Calculated properties

YGe2SbS5, sheet / HSE06@PBE / computed energy gap: 1.22 eV
alpha-bismuth sesquioxide in P2_1/c / PBEsol / electron effective mass m*: 0.99 m0
Ni3Cu5 in P2/m, -0.75% biaxial strain in the (010) plane / EAM (force field) / volume: 11.5 Å³ per atom
monoclinic HfPtSe4 in P2/m, +1.2% biaxial strain parallel to (100) / PBE+D3(BJ) / distance from Se to its farthest first-shell neighbor: 2.678 Å / (100) out-of-plane strain: -1.111 %
trigonal Y3ScO6 in P3m1, cell parameters taken from La3ScO6 / PBEsol / ⟨d_NN⟩: 2.282 Å / mean first-shell distance at the Y site: 2.397 Å
R8 Ge in R-3 / LDA (remark: doubtful) / density of electronic states g(E) within roughly 0.2 eV on either side of the Fermi level: 0.126 states/eV per atom
orthorhombic Nb2O5 (diniobium pentoxide) in Pmmn, +1.5% biaxial strain parallel to (010) / LDA / electron effective mass m*: 0.61 m0 [observed: Nb2O5 (α): electron mass = 4 m_e (oxygen-deficient, n-type, Seebeck effect)]
orthorhombic MnCoNi2 in Pmmm / CHGNet 0.3.0 (machine-learned potential) / volume: 11.1 Å³ per atom
Hf3Nb5N8 in Fmm2 / PBE (remark: doubtful: the average over energy may be far from the value at the Fermi level itself, and can even change the other way) / density of electronic states g(E) within roughly 0.4 eV on either side of the Fermi level: 0.333 states/eV per atom
tetragonal barium metatitanate, +1% biaxial strain parallel to (001) / PET-OMat-S (machine-learned potential) / lowest zone-centre optic mode frequency (negative when imaginary): -201.0 1/cm
orthorhombic Ti2NbVO8 in Cmm2 / PBEsol / density of electronic states g(E) within roughly 0.4 eV on either side of the Fermi level: 0.392 states/eV per atom / electron spin polarization in an energy window around E_F: 73.76 % / largest single-site spin moment (m_max): 1.147 Bohr magnetons
In2Os2O7 in Fd-3m, on the lattice of Bi2Os2O7 / PBEsol / magnetic moment: 0.14 μB/atom
orthorhombic MgZn5Te6 in Pmm2 / PBEsol / harmonic mean of the directional hole effective masses: 0.211 m0 / G_H: 20.89 GPa / Hill Young's modulus E_H: 54.65 GPa / ν (Hill average): 0.308 / aggregate compressional wave velocity V_P: 3.746 km s⁻¹
B20 NiSi in P213, +1.6% biaxial strain in the (001) plane / PBE / volume: 11.6 Å³ per atom [observed: unstrained NiSi (Pnma): volume = 12.09 Å³/atom (diffraction)]
tetragonal SiGe in I-4m2 / PBEsol / crystallographic density D_x: 5.031 g/cm^3 / ⟨d_NN⟩: 2.559 Å / unit-cell edge length a: 4.933 Å / c-axis lattice parameter: 2.732 Å / average Si-site bond length (6 nearest neighbors): 2.617 Å
rhombohedral Ti2SiN in R-3m, +0.75% biaxial strain parallel to (11-20) / PET-OMat-S (machine-learned potential) / total energy per atom referenced to zero strain: 1.071 meV/atom / average of the two in-plane principal stresses (tension taken as positive): 1.816 GPa